DFT results

When Na2MnTeO6 [R3, No. 146] (FM state) is calculated with PBEsol, the computed band gap is 1.13 eV.
We ran PBEsol on CoCu3Ni4 [P4/mmm] (on the lattice of CoPt3Ni4) and found that its net moment is 0.46 μB per atom.
When Sr2NiSO6 [I4/m, No. 87] is calculated with r2SCAN, the density is 5.626 g/cm³, the mean distance to the nearest neighbour is 1.915 Å, the lattice constant a is 5.320 Å, the lattice constant c is 7.550 Å and the mean distance from the S site to its 6 nearest neighbours is 1.693 Å.
We ran PET-MAD-S 1.6 (machine-learned potential) on Cs4Na2SbP [P-6m2] and found that its lowest optical phonon at the zone centre (negative if imaginary) is 41.14 cm⁻¹.
We ran r²SCAN+D3(BJ) on C22H18O2 [P-1, No. 2] (at 3 gigapascals) and found that its computed band gap is 2.14 eV.
We ran PBEsol on CrIr5As [P4/mmm, No. 123] (in the unit cell of CrPt5As) and found that its net moment is 0.07 μB per atom.
We ran r2SCAN on TlSb2Se [P-1, No. 2] (remark: doubtful: so small a gap may close between the k-points) and found that its computed band gap is 0.07 eV.
We ran SevenNet-0 (machine-learned potential) on TiPtAu [I4mm, No. 107] and found that its bulk modulus is 157 GPa.
We ran SevenNet-l3i5 (machine-learned potential) on Li2Al2GeO6 [C2/m] and found that its lowest optical phonon at the zone centre (negative if imaginary) is 169.7 cm⁻¹.
We ran SevenNet-0 (machine-learned potential) on CrRu2ZnN [P4/mmm, No. 123] and found that its energy of formation is -0.12 eV per atom.
When NaGaCl3Br [Cc, No. 9] is calculated with PBEsol, the energy of formation is -1.38 eV per atom.
When LaYNi4Ga2 [P-6m2, No. 187] is calculated with mBEEF, the energy of formation is -0.60 eV per atom.
When Fe7Ge [I4/mmm, No. 139] is calculated with PBEsol+SOC, the density of states within about 0.2 eV of the Fermi level is 0.891 states/eV per atom, the largest spin moment on one atom is 2.427 μB and the largest orbital moment on one atom, in size is 0.062 μB.
We ran vdW-DF-cx on OsNi6Cu [P4/mmm] and found that its density of states within about 0.2 eV of the Fermi level is 1.249 states/eV per atom.
When NbRu2Ni [P4/mmm, No. 123] ((100) in-plane biaxial strain of -3.6%) is calculated with HSE06, the density of states within about 0.2 eV of the Fermi level is 0.500 states/eV per atom and the mean Fermi velocity is 6.714 10⁵ m/s.
We ran HLE16 on ZrPtS3Se [Pm, No. 6] and found that its mean electron mass is 0.66 electron masses.
We ran GLLB-SC on Ba2SnTiO6 [Fm-3m, No. 225] (uniaxially strained by -4.5% along [110]) and found that its computed smallest direct gap is 5.310 eV.
When C3H5N9 [P-1] (+1% biaxial strain in the (001) plane) is calculated with HSE06+BSE, the binding energy of the lowest direct exciton is 1.660 eV, the energy of the lowest bright exciton is 3.622 eV and the refractive index at 589 nm with excitons is 1.769.
When TaW3Co8 [P-4m2, No. 115] is calculated with HSE12, the computed band gap is 0.00 eV.
We ran rMS-RPBEl on Ir2AgCuAl6 [P3m1, No. 156] and found that its computed band gap is 0.00 eV.
When Co3Ni7 [Amm2] (+2% uniaxial strain along [100]) is calculated with PET-OMat-S (machine-learned potential), the volume is 10.9 Å³ per atom.
When Ti5ZnSn2 [I4/mmm, No. 139] is calculated with PBEsol, the volume is 17.2 Å³ per atom.
We ran LDA on Zr4Ir7Ge6 [Im-3m, No. 229] (in the unit cell of Zr4Co7Ge6) and found that its density of states within about 0.4 eV of the Fermi level is 0.243 states/eV per atom.
When AgO2F [C2221, No. 20] is calculated with r2SCAN, the density of states within about 0.2 eV of the Fermi level is 0.143 states/eV per atom.
When NaAg3HfTe4 [P-43m, No. 215] (uniaxially strained by +1.6% along [001]) is calculated with HSE06, the density is 5.744 g/cm³, the mean distance to the nearest neighbour is 2.803 Å, the shortest distance from Te to its first shell of neighbours is 2.725 Å, the longest distance from Te to its first shell of neighbours is 3.069 Å and the mean transverse strain is -0.544 %.
In the lab, TiO2 (anatase, I41/amd) shows a hole mass of 0.8 m_e (298 K). We ran WC on rutile TiO2 and found that its hole mass (harmonic mean over directions) is 2.541 m_e.
When PtGe6S2Se5 [C2/m, No. 12] (at 2 gigapascals) is calculated with r2SCAN (remark: doubtful: it relaxed to a cell whose proportions differ from the given one's by over 8%), the volume is 21.8 Å³ per atom.
When NaMg2AlSeS3 [Cm, No. 8] ((010) in-plane biaxial strain of +1%) is calculated with HSE06, the computed smallest direct gap is 4.171 eV, the energy relative to the unstrained cell is 0.823 meV/atom and the mean in-plane stress, positive in tension is 0.609 GPa.
When WB (I41/amd) is measured, the volume is 10.27 Å³/atom (diffraction). We ran TM on alpha-WB and found that its volume is 10.3 Å³ per atom.
When CsKNaSb [P-3m1, No. 164] is calculated with r2SCAN, the bulk modulus is 14 GPa.
When Ba2ZrBiO6 [P21/c, No. 14] is calculated with SevenNet-l3i5 (machine-learned potential) (remark: doubtful), the lowest optical phonon at the zone centre (negative if imaginary) is 50.22 cm⁻¹.
When AgAlSnTe4 [I-4, No. 82] is calculated with MACE-MPA-0 (machine-learned potential), the elastic constant C44 is 18.55 GPa, the Poisson's ratio (Hill average) is 0.282, the longitudinal speed of sound in a polycrystal is 2.832 km/s, the transverse speed of sound in a polycrystal is 1.560 km/s and the elastic Debye temperature is 158.7 K.